DFT results

LaYO3 (P3m1), (11-20) surface, 5.7 Å film / PBE0@PBE / conduction band minimum below the vacuum level: 0.8 eV
L10 NiZn (P4/mmm), (110) face, film 3.8 angstroms in thickness / DFT-PBEsol (remark: doubtful: it includes the strain energy of another functional's geometry) / surface formation energy: 1.9 J m⁻²
IrAl3 (R-3m), (11-20) face, film 4.3 angstroms in thickness / DFT (r2SCAN) / average nearest-neighbour interatomic distance: 2.581 Å / geometric slab thickness excluding atomic radii: 2.926 Å / shortest nearest-neighbor distance: 2.471 Å
zircon (ZrSiO4), (110) face, film 7.0 angstroms in thickness / DFT (r2SCAN) / conduction band minimum below the vacuum level: 3.5 eV
ordered Hf0.8Zr0.2N (I4/mmm) / PET-OMat-S (machine-learned potential) / polycrystalline shear modulus in the Voigt-Reuss-Hill approximation: 133.9 GPa / aggregate Young's modulus Y (VRH): 341.2 GPa / second-order elastic constant C11: 420.6 GPa / second-order elastic constant C12: 213.3 GPa / second-order elastic constant C13: 121.6 GPa / second-order elastic constant C33: 512.7 GPa
NiFe (C2/m), (100) face, film 8.2 angstroms in thickness / DFT-PBE / average nearest-neighbour interatomic distance: 2.454 Å / geometric slab thickness excluding atomic radii: 6.092 Å / shortest nearest-neighbor distance: 2.451 Å
GeSb2Se4 (R3m), sheet, 1-layer / vdW-DF2 / energy of cleavage: 0.3 J m⁻²
Ga2AlN3 (Cmc21), neutral Vac_{N} (site 2 of 3), 24-atom cell, chemical potentials of the pure elements / MACE-MPA-0 (machine-learned potential) / formation energy: 3.8 eV
SnPtS4 (C2/m), sheet, 4-layer slab / HSE06@PBE / computed energy band gap: 1.6 eV
HfTiV2O8 (Immm) / DFT-PBEsol / volumetric mass density: 5.991 g/cc / average nearest-neighbour interatomic distance: 1.939 Å / a-axis lattice constant: 5.933 Å / lattice constant b: 6.493 Å / c: 6.566 Å / mean interatomic distance between titanium and its 6 nearest neighbouring atoms: 1.961 Å
CaCl2-type calcium bromide, (001) face, film 10.8 angstroms in thickness / optB86b-vdW / conduction band minimum below the vacuum level: 2.4 eV
Rb2Hf2O5 (P4/mmm) / PW91 / computed widest band gap in the vicinity of the Fermi level: 1.995 eV / computed E_gap (HOMO-LUMO): 1.995 eV
BaCaW2O8 (I-4), neutral Ca_{W} (site 2 of 2), 24-atom cell, chemical potentials of the pure elements / DFT-PBEsol (remark: doubtful) / formation energy: 5.9 eV
Sr2CuO2Br2 (I4/mmm), (100) face, film 8.0 angstroms in thickness / DFT (LDA) / computed energy band gap: 0.0 eV
orthorhombic TiNiSi / DFT-PBE / a-axis lattice constant: 6.159 Å / lattice constant b: 3.662 Å / c: 7.031 Å / volumetric mass density: 5.639 g/cc / average nearest-neighbour interatomic distance: 2.401 Å / shortest nearest-neighbor distance: 2.309 Å; vs experimental value: a = 6.139 Å (powder, Guinier X-ray diffraction, on the paper's own axes)
Ge5Si (I-4m2), (100) surface, 4.0 Å film, hydrogen-capped / PBE0@PBE / conduction band minimum below the vacuum level: 2.4 eV